ordered Ta0.5Nb0.5As0.25P0.75 [C2] (uniaxial [100] strain of -2%) was studied in r2SCAN, where its theoretical band gap equals 0.0 eV.
TiMoCN [P3m1] (uniaxial [0001] strain of -0.5%) was studied in SCAN, where its density of states within about 0.2 eV of the Fermi level equals 0.857 states/eV per atom and its mean Fermi velocity equals 2.698 10⁵ m/s.
Within AM05, CdZn3Te4 [Amm2] (+0.8% uniaxial strain along [001]) is found to have a theoretical band gap of 1.1 eV.
Experiment gives Sc2O3 (Ia-3) a highest zone-centre phonon of 669 cm⁻¹ (powder, Raman). Sc2O3 [R3m] was studied in rigid-ion Morse (force field) (remark: without LO-TO splitting), where its highest zone-center phonon equals 850 cm⁻¹.
Within HSE06@PBE, BaZnF4 [R-3m] (external pressure of 10 GPa) is found to have a theoretical smallest direct gap of 7.197 eV.
Within PBE+D3(BJ), beta-NaS is found to have a theoretical band gap of 1.3 eV.
Measurements on HfO2 (phase not stated) find a band gap of 6.0 eV (gate oxide). Within LAK, cubic HfO2 [Fm-3m] is found to have a theoretical band gap of 4.5 eV.
TaNbO5 [Pm] (+2.4% biaxial strain parallel to (010), zero out-of-plane strain) was studied in PBE (remark: doubtful), where its electron effective mass equals 0.78 electron masses.
ordered PbZr0.5Ti0.5O3 [P4mm] (+2.4% biaxial strain parallel to (001), zero out-of-plane strain) was studied in PBEsol (remark: without LO-TO splitting), where its highest zone-center phonon equals 785 cm⁻¹.
BiAlPAs [P3m1] was studied in PBE+D3(BJ) (remark: doubtful: it includes the strain energy of another functional's geometry), where its formation energy equals 0.0 eV per atom.
Within PET-OMat-S (machine-learned potential), Na2TaO3 [C2/m] is found to have a lowest optical phonon at the zone centre (negative if imaginary) of 84.33 cm⁻¹.
Within LDA, Fe3NiB2 [Fmm2] (+1% biaxial strain in the (001) plane) is found to have a magnetic moment of 0.7 μB per atom.
In the lab, SiO2 (P63/mmc) shows a volume of 15.23 Å³/atom (diffraction). Within PBEsol, high tridymite (SiO2) is found to have a volume of 17 Å³ per atom.
ordered Sn0.125Si0.875 [P-43m] was studied in GFN1-xTB (tight binding), where its bulk modulus equals 85 GPa.
BaPbSn2O6 [P4/mmm] was studied in MS2, where its volume equals 14 Å³ per atom.
ordered Hf0.75Zr0.25O2 [P1] (+4.5% shear deformation between [010] and [001]) was studied in PBE, where its hole mass (harmonic mean over directions) equals 2.386 m_e.
ordered Sc0.5In0.25Al0.25N [P2/m] (-1.5% biaxial strain parallel to (001), zero out-of-plane strain) was studied in HSE06, where its theoretical smallest direct gap equals 2.647 eV.
In experiments on NiCO3 (R-3c), the ordered moment is 1.9 μB (for Ni, at 4.5 K, by neutron diffraction, on a powder). NiCO3 [R-3c] was studied in PBE, where its largest spin moment on one atom equals 1.547 μB.
Ta2WCo9 [R3m] (uniaxial [0001] strain of -0.75%) was studied in PBEsol, where its volume equals 11 Å³ per atom.
InNiBr3 [Pnma] was studied in PBE (remark: doubtful: it includes the strain energy of another functional's geometry), where its formation energy equals -0.5 eV per atom.
CsBa2AsCl2 [P-6m2] (+0.75% uniaxial strain along [11-20]) was studied in HSE06@PBE, where its theoretical smallest direct gap equals 1.656 eV.
When MoP (P-6m2) is measured, the volume is 14.35 Å³/atom (diffraction). MoP [P63/mmc] was studied in PBEsol, where its volume equals 14 Å³ per atom.
ordered Zr0.5Ti0.5O2 [P-4m2] (external pressure of 3 GPa) was studied in PBEsol, where its change in volume equals -1.599 %.
Within vdW-DF-cx, Pt3NiGe2Si2 [Pm] (uniaxial [001] strain of +2.4%) is found to have a density of states within about 0.4 eV of the Fermi level of 0.307 states/eV per atom.
KSbO3 [R-3] was studied in mBJ, where its theoretical band gap equals 4.7 eV.
Ti3Mo3C4Si2 [P3m1] was studied in AM05, where its volume equals 12 Å³ per atom.
As measured, unstrained CdGa2Se4 (I-4) has a volume of 25.28 Å³/atom (diffraction). Within r2SCAN, defect chalcopyrite CdGa2Se4 ((110) biaxial strain, ε = +1%) is found to have a volume of 26 Å³ per atom.
NaScHf2O6 [Pmm2] was studied in PBEsol, where its theoretical band gap equals 3.0 eV.
Measurements on AlGaO3 (alloy, R-3c) find a band gap of 6.45 eV (film, XPS energy-loss onset). Within LDA, AlGaO3 [R3c] is found to have a theoretical band gap of 4.2 eV.
TiTaAl6 [C2/m] ((001) biaxial strain, ε = +1%) was studied in PET-OMat-S (machine-learned potential), where its volume equals 16 Å³ per atom.
Within PBE, HfTaSi2 [Pmmm] is found to have a density of states within about 0.2 eV of the Fermi level of 0.500 states/eV per atom and a mean Fermi velocity of 5.873 10⁵ m/s.
Within PBEsol, TlInClBr [P4mm] is found to have a theoretical smallest direct gap of 1.655 eV.